| compound | space group | system | method | remark | result | expt. |
|---|---|---|---|---|---|---|
| CdIn4As4S | R3m | (10-10)-plane biaxial strain: +1.5%, cell clamped out of plane | r²SCAN | - | mean nearest-neighbour distance 2.623 Å; min. As–1NN distance 2.636 Å; largest As–ligand distance in the first coordination shell 2.693 Å | - |
| Cs2PbSnBr6 | P4/mmm | - | PBE0 | - | calculated lowest direct bandgap 2.473 eV | - |
| brownmillerite barium indate | - | -2.25% [100] uniaxial strain | PBEsol | - | energy difference ΔE with respect to the unstrained lattice 2.411 meV atom⁻¹; uniaxial stress σ (positive in tension) -1.972 GPa | - |
| Ti2CuAl | P4/mmm | +3.6% shear strain between [001] and [110] | r²SCAN | - | mean nearest-neighbour distance 2.684 Å; min. Ti–1NN distance 2.623 Å; largest Ti–ligand distance in the first coordination shell 2.876 Å | - |
| M′-neodymium tantalate | - | (010)-plane biaxial strain: +2%, cell clamped out of plane | PBEsol | - | mean nearest-neighbour distance 2.015 Å; min. Ta–1NN distance 1.892 Å; largest Ta–ligand distance in the first coordination shell 2.190 Å | - |
| Fe2CoNiB4 | Pm | -1.5% biaxial strain in the (100) plane | AM05 | - | calculated band gap 0.0 eV | - |
| hieratite (potassium fluorosilicate) | - | - | PBE | - | lowest zone-center optical phonon frequency (negative if imaginary) 38.85 1/cm; mean electronic dielectric constant ε_∞ 1.856; long-wavelength refractive index n_∞ averaged over polarisation directions 1.362; birefringence (n_e − n_o) 0.000 | refractive index 1.34 (at 589 nm) |
| Zr2Si3C3Sn2 | P3m1 | - | rev-vdW-DF2 | - | enthalpy of formation 0.3 eV/atom | - |
| MoSSe | P-3m1 | - | r2SCAN+rVV10 | doubtful: it includes the strain energy of another functional's geometry | enthalpy of formation -0.9 eV/atom | - |
| FeCoB | Ima2 | ε_biax = +0.75% in the (001) plane | MACE-MPA-0 (machine-learned potential) | - | mean atomic volume 9 Å³/atom | - |
| MnNi7O12 | Im-3 | - | r²SCAN | - | maximum local spin moment 4.600 μ_B | - |
| Hf2Ti6CN3 | C2/m | -4.5% [100] uniaxial strain | PBEsol | - | mean atomic volume 13 Å³/atom | - |
| Ga3AlAs3Sb | P3m1 | - | PET-OMat-S (machine-learned potential) | - | isotropic shear modulus μ (Hill approximation) 31.83 GPa; isotropic Young's modulus in the Voigt–Reuss–Hill (VRH) scheme 79.64 GPa; C11 96.34 GPa; C12 34.01 GPa; C13 25.04 GPa; C33 119.8 GPa | - |
| NbSSe | - | freestanding sheet, both in-plane lattice constants changed by -0.5% | PBE | - | electronic density of states near the Fermi level (within about 0.2 eV) 0.921 states/eV per atom; energy difference ΔE with respect to the unstrained lattice 0.770 meV atom⁻¹; mean normal membrane stress (tension positive) -0.671 N/m | - |
| gallium antimonide | F-43m | fixed InSb cell | PBE | - | compression modulus 14 GPa | unstrained GaSb (zincblende, F-43m): bulk modulus 57 GPa |
| InBiC3N6 | R3c | - | MACE-MPA-0 (machine-learned potential) | - | lowest zone-center optical phonon frequency (negative if imaginary) 50.66 1/cm | - |
| LaYRu6Sn4 | P6/mmm | - | LDA | - | calculated band gap 0.0 eV | - |
| MoSi7C8 | R3m | +1% [0001] uniaxial strain | LDA | - | electronic density of states near the Fermi level (within about 0.4 eV) 0.123 states/eV per atom | - |
| Pt8Al2Te | P4/mmm | fixed Pt8In2Te cell | LDA | - | calculated band gap 0.0 eV | - |
| CoPd | R-3m | 3 GPa | EAM (force field) | - | mean atomic volume 13 Å³/atom | - |
| CaAl2ZrO6 | R32 | - | MACE-MPA-0 (machine-learned potential) | - | enthalpy of formation -3.2 eV/atom | - |
| B4N3P | P-6m2 | - | GFN1-xTB (tight binding) | doubtful: it relaxed to a cell whose proportions differ from the given one's by over 8%; without LO-TO splitting | top zone-centre optical mode 1801 1/cm | - |
| ordered Ge0.5Si0.5O2 | Cmmm | +1% [010] uniaxial strain | r²SCAN | - | calculated lowest direct bandgap 3.728 eV | - |
| AgIn | P4/mmm | - | PET-MAD-S 1.6 (machine-learned potential) | - | mean atomic volume 20 Å³/atom | - |